DFT results

When a (010)-oriented surface of monoclinic dicopper tin trisulfide (Cu2SnS3) (Cc) (d_slab = 11.4 Å) is calculated with PBE+D3(BJ), the ionization potential is 4.95 eV. Experimentally, Cu2SnS3 (Cc) has an ionisation energy of 5.18 eV (powder, photoemission yield spectroscopy).
When a (010)-oriented surface of monoclinic Co1 Se4 V2 (C2/m) (d_slab = 8.3 Å) is calculated with DFT-r2SCAN (remark: doubtful: it includes the strain energy of another functional's geometry), the specific surface energy is 0.74 J m-2.